Calculated properties

Task: estimate the DFT-r2SCAN result for MgTlO6I [P312].
Answer: volume 12.1 Å³/atom

Task: estimate the SevenNet-l3i5 (machine-learned potential) result for B6LuMn2 [Immm, No. 71].
Answer: shear modulus (Hill average) 107.2 GPa, Young's modulus (Hill average) 274.1 GPa, Poisson's ratio (Hill average) 0.279, longitudinal speed of sound in a polycrystal 6.973 km/s, transverse speed of sound in a polycrystal 3.862 km/s and elastic Debye temperature 616.3 K

Q: What does DFT-PBEsol give for CdCoCsH6 [P312, No. 149]?
A: The bulk modulus is 35 GPa.

Q: What does rSCAN give for α-vanadium(V) oxide?
A: The hole mass (harmonic mean over directions) is 2.508 m_e.

Q: What does OFR2 give for UCo2Ge2 [I4/mmm] (+1.6% biaxial strain in the (001) plane) (remark: doubtful: the run may have ended in a false, metastable or unconverged electronic or spin state)?
A: The net magnetic moment is 0.05 μB/atom.

Task: estimate the DFT-PBEsol result for AgNi2Ru4 [Imm2, No. 44].
Answer: volume 13.0 Å³/atom

Q: What does DFT-r2SCAN give for α-ThSi2-type lanthanum disilicide?
A: The density is 4.944 g/cm³, the mean distance to the nearest neighbour is 2.605 Å, the lattice constant a is 4.371 Å, the lattice constant c is 13.72 Å and the mean distance from the La site to its 12 nearest neighbours is 3.251 Å.
In the lab, LaSi2 (I41/amd) shows a density of 5 g/cm³ (tetragonal, ThSi2 type) and a = 4.305, c = 13.84 Å.

Q: What does MS2 give for PtAuPb2 [Pmma]?
A: The density of states within about 0.2 eV of the Fermi level is 0.455 states/eV per atom.

Q: What does r2SCAN+D3(BJ) give for FHS [P212121, No. 19] (remark: doubtful: it relaxed to a cell whose proportions differ from the given one's by over 8%)?
A: The volume is 11.9 Å³/atom.

Q: What does DFT-r2SCAN give for LiMgNaSe4Zr [P2/m, No. 10] (uniaxially strained by -1.5% along [100], zero transverse strain)?
A: The hole mass (harmonic mean over directions) is 0.470 m_e, the energy relative to the unstrained cell is 1.491 meV/atom and the uniaxial stress, positive in tension is -1.495 GPa.

Q: What does DFT-PBEsol give for Au5In4Ni [C2/m, No. 12]?
A: The bulk modulus is 104 GPa.

Q: What does DD-r2SCANH give for F4FeK2O2 [C2/m, No. 12]?
A: The calculated smallest direct gap is 3.946 eV.